With DFT (PBE), we obtain for rock-salt ZnO an aggregate compressional wave velocity V_P of 6.117 km/s, a S-wave velocity of the polycrystalline material of 3.050 km/s and a Debye temperature derived from elastic moduli of 469.6 K. Measurements on ZnO (P63mc) find a Debye temperature of 416 K. Measurements on ZnO (wurtzite, P63mc) find a transverse speed of sound of 2.833 km/s (single crystal, 293 K, Hill average from single-crystal constants, ultrasonic pulse). Measurements on ZnO (zincite, P63mc) find a longitudinal speed of sound of 6.4 km/s.
Calculations on zinc-blende GaSb in #216 with DFT-LDA yield an aggregate compressional wave velocity V_P of 4.119 km/s, a S-wave velocity of the polycrystalline material of 2.365 km/s and a Debye temperature derived from elastic moduli of 257.1 K. In the lab, GaSb (F-43m) shows a longitudinal speed of sound of 4.26 km/s (298 K), a transverse speed of sound of 2.52 km/s and a Debye temperature of 266 K (referred to 0 K).
With r2SCAN meta-GGA, we obtain for sphalerite-type CdTe an aggregate compressional wave velocity V_P of 3.233 km/s, a S-wave velocity of the polycrystalline material of 1.578 km/s and a Debye temperature derived from elastic moduli of 161.0 K. When it is measured, the longitudinal speed of sound is 3.4 km/s (zincblende, 300 K), the transverse speed of sound is 1.7 km/s (zincblende, 300 K) and the Debye temperature is 160 K (zincblende, calorimetric, low-temperature limit).
Calculations on Zn2Sc3GaO8 in #166 with DFT (PBE) yield an aggregate compressional wave velocity V_P of 7.274 km/s, a S-wave velocity of the polycrystalline material of 3.918 km/s and a Debye temperature derived from elastic moduli of 571.5 K.
Calculations on Zn4SiGe3N8 in #1 with DFT (PBE) yield an aggregate compressional wave velocity V_P of 6.938 km/s, a S-wave velocity of the polycrystalline material of 3.810 km/s and a Debye temperature derived from elastic moduli of 551.7 K.
With PET-OMAD-S (machine-learned potential), we obtain for AlGa4AsSb4 in Cm an aggregate compressional wave velocity V_P of 4.131 km/s, a S-wave velocity of the polycrystalline material of 2.357 km/s and a Debye temperature derived from elastic moduli of 258.7 K.
Calculations on zinc-blende InP in F-43m with WC yield an aggregate compressional wave velocity V_P of 4.821 km/s, a S-wave velocity of the polycrystalline material of 2.606 km/s and a Debye temperature derived from elastic moduli of 292.7 K. Experimentally, it has a longitudinal speed of sound of 5.13 km/s (zincblende, 300 K), a transverse speed of sound of 3.103 km/s (zincblende, 300 K, one of two shear modes) and a Debye temperature of 321 K (zincblende, 0 K).
With DFT (PBEsol), we obtain for HfZr3N4 in #221 an aggregate compressional wave velocity V_P of 7.411 km/s, a S-wave velocity of the polycrystalline material of 4.275 km/s and a Debye temperature derived from elastic moduli of 622.8 K.
Calculations on Na3LiAl4O8 in #5 with DFT (PBEsol) yield an aggregate compressional wave velocity V_P of 7.105 km/s, a S-wave velocity of the polycrystalline material of 3.872 km/s and a Debye temperature derived from elastic moduli of 559.3 K.
With DFT-LDA, we obtain for tausonite (SrTiO3) an aggregate compressional wave velocity V_P of 8.407 km/s, a S-wave velocity of the polycrystalline material of 4.921 km/s and a Debye temperature derived from elastic moduli of 719.3 K. In the lab, it shows a longitudinal speed of sound of 8.03 km/s (perovskite, isotropic aggregate value), a transverse speed of sound of 4.778 km/s (perovskite, cubic, 298 K, Hill average of single-crystal constants, ultrasonic pulse) and a Debye temperature of 515 K (from heat capacity below 9 K, on a single crystal).
With PET-OMAD-S (machine-learned potential), we obtain for Cs2AgInCl6 double perovskite in Fm-3m an aggregate compressional wave velocity V_P of 3.396 km/s, a S-wave velocity of the polycrystalline material of 1.709 km/s and a Debye temperature derived from elastic moduli of 187.9 K.
With MACE-MPA-0 (machine-learned potential), we obtain for PtCdPb in #216 an aggregate compressional wave velocity V_P of 2.505 km/s, a S-wave velocity of the polycrystalline material of 1.080 km/s and a Debye temperature derived from elastic moduli of 125.4 K.
With DFT (PBE), we obtain for Zn3CdSe4 in #215 an aggregate compressional wave velocity V_P of 4.000 km/s, a S-wave velocity of the polycrystalline material of 2.077 km/s and a Debye temperature derived from elastic moduli of 236.4 K.
With DFT (PBEsol), we obtain for γ-CuBr in #216 an aggregate compressional wave velocity V_P of 3.623 km/s, a S-wave velocity of the polycrystalline material of 1.526 km/s and a Debye temperature derived from elastic moduli of 184.0 K. As measured, CuBr (F-43m) has a longitudinal speed of sound of 3.33 km/s (single crystal, low temperature, resonant Brillouin scattering) and a Debye temperature of 163 K (from elastic constants, from the elastic constants measured by Hanson et al.).
With PET-MAD-S 1.6 (machine-learned potential), we obtain for AlInGa6Sb6As2 in #44 an aggregate compressional wave velocity V_P of 4.062 km/s, a S-wave velocity of the polycrystalline material of 2.303 km/s and a Debye temperature derived from elastic moduli of 250.4 K.
With DFT (PBE), we obtain for ZB InAs (remark: doubtful) an aggregate compressional wave velocity V_P of 3.719 km/s, a S-wave velocity of the polycrystalline material of 1.878 km/s and a Debye temperature derived from elastic moduli of 202.6 K. Experiment gives it a longitudinal speed of sound of 4.28 km/s, a transverse speed of sound of 2.35 km/s and a Debye temperature of 248 K (cubic, 300 K).
With GFN1-xTB (tight binding), we obtain for Cu3AgBr4 in #215 an aggregate compressional wave velocity V_P of 3.480 km/s, a S-wave velocity of the polycrystalline material of 1.355 km/s and a Debye temperature derived from elastic moduli of 154.2 K.
With DFT-LDA, we obtain for AlN in Fm-3m an aggregate compressional wave velocity V_P of 11.99 km/s, a S-wave velocity of the polycrystalline material of 7.738 km/s and a Debye temperature derived from elastic moduli of 1259 K. Experiment gives AlN (P63mc) a longitudinal speed of sound of 10.92 km/s (single crystal, average of measured single-crystal elastic constants) and a transverse speed of sound of 6360 m/s. Experiment gives AlN (hexagonal, P63mc) a Debye temperature of 950 K (from elastic constants, from polycrystalline elastic constants).
With DFT (PBEsol), we obtain for Si3SnC2 in #150 an aggregate compressional wave velocity V_P of 7.738 km/s, a S-wave velocity of the polycrystalline material of 4.607 km/s and a Debye temperature derived from elastic moduli of 623.0 K.
With PET-OMAD-S+D3(BJ) (machine-learned potential), we obtain for Al5In3Ga2As10 in #6 an aggregate compressional wave velocity V_P of 4.752 km/s, a S-wave velocity of the polycrystalline material of 2.552 km/s and a Debye temperature derived from elastic moduli of 295.7 K.
Calculations on SnSiGeN4 in P21/m with MACE-MPA-0+D3(BJ) (machine-learned potential) yield an aggregate compressional wave velocity V_P of 6.966 km/s, a S-wave velocity of the polycrystalline material of 3.318 km/s and a Debye temperature derived from elastic moduli of 471.3 K.
With PET-MAD-S 1.6 (machine-learned potential), we obtain for AlIn5PAs5 in #6 an aggregate compressional wave velocity V_P of 4.303 km/s, a S-wave velocity of the polycrystalline material of 2.309 km/s and a Debye temperature derived from elastic moduli of 256.1 K.
With MACE-MPA-0 (machine-learned potential), we obtain for In5GaAsN5 in Cm an aggregate compressional wave velocity V_P of 4.895 km/s, a S-wave velocity of the polycrystalline material of 2.480 km/s and a Debye temperature derived from elastic moduli of 321.4 K.
With DFT (PBE), we obtain for CuAg3SO in #160 an aggregate compressional wave velocity V_P of 3.227 km/s, a S-wave velocity of the polycrystalline material of 0.662 km/s and a Debye temperature derived from elastic moduli of 82.27 K.
With SevenNet-0+D3(BJ) (machine-learned potential), we obtain for Ga3Al2InN6 in P31m an aggregate compressional wave velocity V_P of 7.446 km/s, a S-wave velocity of the polycrystalline material of 4.055 km/s and a Debye temperature derived from elastic moduli of 593.4 K.
Calculations on zinc-blende BAs with PET-OMat-S (machine-learned potential) yield an aggregate compressional wave velocity V_P of 7.502 km/s, a S-wave velocity of the polycrystalline material of 4.838 km/s and a Debye temperature derived from elastic moduli of 656.3 K. As measured, it has a Debye temperature of 800 K (zincblende).
With DFT (PBEsol), we obtain for ZrTi3Pd4Sn4 in #215 an aggregate compressional wave velocity V_P of 5.074 km/s, a S-wave velocity of the polycrystalline material of 2.620 km/s and a Debye temperature derived from elastic moduli of 323.6 K.
Calculations on InGa2Al2P5 in #6 with GFN1-xTB (tight binding) yield an aggregate compressional wave velocity V_P of 5.804 km/s, a S-wave velocity of the polycrystalline material of 3.104 km/s and a Debye temperature derived from elastic moduli of 364.6 K.
With GFN1-xTB (tight binding), we obtain for Al4As3P in #215 an aggregate compressional wave velocity V_P of 5.598 km/s, a S-wave velocity of the polycrystalline material of 2.948 km/s and a Debye temperature derived from elastic moduli of 352.8 K.
With SevenNet-l3i5 (machine-learned potential), we obtain for In6P2Sb3As in #25 an aggregate compressional wave velocity V_P of 3.652 km/s, a S-wave velocity of the polycrystalline material of 1.912 km/s and a Debye temperature derived from elastic moduli of 200.9 K.
Calculations on InGa4P2Sb3 in Imm2 with PET-MAD-S 1.6 (machine-learned potential) yield an aggregate compressional wave velocity V_P of 4.387 km/s, a S-wave velocity of the polycrystalline material of 2.523 km/s and a Debye temperature derived from elastic moduli of 280.8 K.
With MACE-MPA-0 (machine-learned potential), we obtain for B4P3N in #8 an aggregate compressional wave velocity V_P of 9.970 km/s, a S-wave velocity of the polycrystalline material of 5.631 km/s and a Debye temperature derived from elastic moduli of 849.3 K.